DFT results

Formula	Symmetry	Case	Method	Result	experimental value
rock-salt TiN	Fm-3m	-	DFT (PBEsol)	mean atomic volume 9.3 Å3/atom	volume = 9.51 Å³/atom (diffraction)
ZnSe	-	under biaxial strain of +2.25% in the (001) plane	DFT (PBE)	hole conductivity effective mass (directional harmonic mean) 0.223 m0; strain energy 5.284 meV atom⁻¹; half-trace of the in-plane stress tensor (compression negative) 1.549 GPa	unstrained ZnSe (F-43m): hole mass = 0.6 m_e (density-of-states)
trigonal ZnSiN₂	P3m1	-	DFT-LDA	bulk modulus B 195 GPa	-
NiAs-type LaI	-	-	DFT-LDA	mean atomic volume 30.5 Å3/atom	volume = 32.46 Å³/atom (diffraction)
cubic NbO	Pm3̄m	-	MS2	mean atomic volume 12.7 Å3/atom	volume = 12.44 Å³/atom (diffraction)
ZrWN	P3m1	-	r2SCAN meta-GGA	bulk resistivity at room temperature 24.4 μΩ·cm	-
rhombohedral CdZnSe₂	R3m	-	DFT (PBEsol)	G_Hill 20.24 GPa; isotropic Young's modulus in the Voigt–Reuss–Hill (VRH) scheme 54.29 GPa; c11 86.52 GPa; c12 41.31 GPa; c13 39.06 GPa	-
hexagonal ZnS	-	under biaxial strain of +0.75% in the (0001) plane	PET-OMAD-S (machine-learned potential)	lattice thermal conductivity at room temperature, averaged over x, y and z 38.26 W/m·K; κL perpendicular to c at room temperature 38.46 W/m·K; κL,c(300 K) 37.86 W/m·K; average κL at room temperature (isotopically pure) 43.11 W/m·K	ZnS (cubic, F-43m): thermal conductivity = 27 W/(m K) (single crystal, undoped); unstrained ZnS (wurtzite, P63mc): thermal conductivity = 27 W/(m K) (in the basal plane); unstrained ZnS (zincblende, F-43m): thermal conductivity = 26.4 W/(m K) (273 K, natural mineral)
cubic TaWMoRu	F4̄3m	-	DFT (PBEsol)	near-Fermi-level density of states (DOS, window half-width ≈ 0.2 eV) 0.759 states/eV per atom; mean magnitude of the group velocity on the Fermi surface 4.009 10⁵ m/s; G_Hill 121.8 GPa; isotropic Young's modulus in the Voigt–Reuss–Hill (VRH) scheme 320.3 GPa; c11 456.9 GPa; c12 203.3 GPa	-
hexagonal Mg₃N	P6₃22	-	DFT (PBEsol)	heat of formation -0.28 eV per atom	-
WMoSi4	Cmmm	-	DFT-LDA	heat of formation -0.51 eV per atom	-
LiGaAl	P63/mmc	-	DFT (PBEsol)	heat of formation -0.16 eV per atom	-
AlB2-type HfB2	P6/mmm	-2.4% uniaxial strain along [0001], other dimensions held	LDA (VWN)	calculated E_gap 0.00 eV	unstrained HfB2 (P6/mmm): band gap = 0 eV (a metal, no gap)
tetragonal ScInN₂	P4/mmm	+1.8% shear deformation between [001] and [110]	DFT (PBEsol)	G_Hill 121.0 GPa; isotropic Young's modulus in the Voigt–Reuss–Hill (VRH) scheme 300.9 GPa; strain energy 1.562 meV atom⁻¹; stress in shear 2.343 GPa; ν (Hill average) 0.243	-
AlGaP2	P-4m2	-	GFN1-xTB (tight binding)	mixing enthalpy with respect to F4̄3m GaP and F4̄3m AlP -46.24 meV atom⁻¹	-
vacancy-ordered double perovskite Rb₂ZrCl₆	-	-	DFT (PBEsol)	mean atomic volume 28.6 Å3/atom	volume = 29.29 Å³/atom (diffraction)